Mg3CdS4 [Cmmm] by DD-r²SCANH with spin-orbit coupling -> difference between the lowest direct and fundamental band gaps (E_dir − Eg) in DD-r2SCANH 0.07 eV
orthorhombic strontium copper scandium sulfide SrCuScS₃ [Cmcm] by HSE06 -> computed Eg^dir 2.12 eV
trigonal cobalt hydride Co₂H [P-3m1], double counting: fixed, kelvin: 600 by PBEsol+DMFT at 600 K with a fixed double counting -> proportion of states on the magnetic ions at the poorer edge of the DMFT band gap, defined as 0 if the gap is absent or set by a broad band 0.0 %, mean long-time local moment on cobalt in dynamical mean-field theory 0.7 Bohr magnetons
trigonal yttrium bismuth chloride YBiCl₆ [P-3] by r²SCAN+D4 -> mean atomic volume 24.6 A^3/atom
trigonal Ag₆ClF₃Mo₂O₇ [P3m1] by r²SCAN -> total magnetic moment per atom 0.00 Bohr magnetons per atom
trigonal lithium magnesium gallium fluoride LiMgGaF₆ [P-31c] by r²SCAN -> E_form -3.28 eV/atom
InSn2I5 [I4/mcm] by GLLB-SC -> computed difference between the direct and fundamental band gaps (GLLB-SC) 0.15 eV
orthorhombic rubidium zinc telluride Rb₂ZnTe₂ [Ibam] by HSE06 -> computed Eg^dir 2.90 eV
cubic LiPrPtSn intermetallic [F-43m] by r²SCAN (remark: 4f moments left out) -> total magnetic moment per atom 0.00 Bohr magnetons per atom
CsCl-type FRb by G0W0 with spin-orbit coupling -> computed Eg 10.75 eV; vs measured: FRb (rock salt, Fm-3m): band gap 10.3 eV (mostly low-temperature values)
orthorhombic YFe₅Pt₄ intermetallic [Cmmm] by r²SCAN -> mean atomic volume 14.8 A^3/atom
KNiCrF6 [F-43m] by r²SCAN+U+rVV10 -> crystallographic density Dx 3.67 g/cc, energy relative to competing phases 22 meV atom⁻¹
monoclinic lithium cobalt ruthenium oxide Li₃Co₂RuO₆ [C2/m] by r²SCAN+U -> mean atomic volume 9.2 A^3/atom
GeO2 [C2/m] by HSE06 -> mean atomic volume 10.8 A^3/atom; vs measured: GeO2 (P42/mnm): volume 9.26 Å³/atom (diffraction)
rhombohedral Co₃GeO₆ [R3] by r²SCAN -> E_form -1.40 eV/atom
hexagonal titanium vanadium boride TiVB [P-62m] by r²SCAN -> crystallographic density Dx 5.23 g/cc, energy relative to competing phases 104 meV atom⁻¹, cohesive energy Ec 5.72 eV/atom, electronic density of states at the Fermi level N(EF) 0.51 per eV per atom
tetragonal zirconium nitride ZrN₂ [I4/mcm] by r²SCAN -> E_form -0.95 eV/atom
tetragonal AsGeTa [I4mm] by r²SCAN -> E_form -0.21 eV/atom
tetragonal O₅S₂Ti₂Y₂ [I4/mmm] by GGA-PBE -> crystallographic density Dx 4.19 g/cc, energy relative to competing phases -30 meV atom⁻¹, cohesive energy Ec 6.61 eV/atom
orthorhombic Ca₂N₅PW [Ima2] by r²SCAN -> E_form -1.04 eV/atom
monoclinic tin oxide Sn₅O₆ [P2₁/c] by DD-r²SCANH with spin-orbit coupling -> difference between the lowest direct and fundamental band gaps (E_dir − Eg) in DD-r2SCANH 0.12 eV
hexagonal europium copper phosphide EuCuP [P6₃/mmc] by r²SCAN -> mean atomic volume 19.4 A^3/atom
Na4Mn3H2S6 [Cm] by r²SCAN -> crystallographic density Dx 2.32 g/cc, cohesive energy Ec 3.45 eV/atom
rhombohedral B₆Cr₄O₁₅ [R3] by r²SCAN+U -> mean atomic volume 10.5 A^3/atom